PET-OMat-S (machine-learned potential) predicts that Rb2MnBr4 (I4/mmm) (remark: not the ground state) has a volume per atom of 35.9 Å3/atom.

PET-OMat-S (machine-learned potential) predicts that BaSrSb4 (Pm) (1 + 1 superlattice) has a volume per atom of 34.6 Å3/atom.

MACE-MPA-0 (machine-learned potential) predicts that Ga1 Nb2 O8 Sc1 (P2) (superlattice with 1/1 periodicity) has a volume per atom of 11.6 Å3/atom.

In experiments on CuScS2 (P3m1), the volume is 18.40 Å³/atom (diffraction). r2SCAN gives CuScS2 (I-42d) a volume per atom of 20.9 Å3/atom.

PBEsol gives Ag3 Cu3 Pt2 (R-3m) (superlattice with 1/1 periodicity) a volume per atom of 14.3 Å3/atom.

r2SCAN gives Cu2 Mo1 Ni3 Pd2 (Pm) (superlattice with 2/2 periodicity) a volume per atom of 12.5 Å3/atom.

PBEsol predicts that ordered Ba₀.₂₅Sr₀.₅Ca₀.₂₅Ir (Pm) (superlattice with 2/2 periodicity) has a volume per atom of 27.0 Å3/atom.

HISS+SOC predicts that Ru3 Ta2 Ti2 W1 (P4/mmm) (superlattice with 4/4 periodicity) has a volume per atom of 15.2 Å3/atom.

MACE-MPA-0 (machine-learned potential) gives Ag4 Au2 Ni1 Pt1 (Pm) (superlattice with 1/1 periodicity) a volume per atom of 16.8 Å3/atom.

MACE-MPA-0 (machine-learned potential) gives Co4 Mn1 Nb1 (Pmma) (superlattice with 2/2 periodicity) a volume per atom of 12.4 Å3/atom.

r2SCAN predicts that Mg1 Mn1 O8 W2 (P2) (superlattice with 1/1 periodicity) (remark: not the ground state) has a volume per atom of 11.2 Å3/atom.

In experiments on Ta2C (P-3m1), the volume is 13.77 Å³/atom (293 K, diffraction). HSEsol gives anti-CdI2-type tantalum hemicarbide a volume per atom of 13.5 Å3/atom.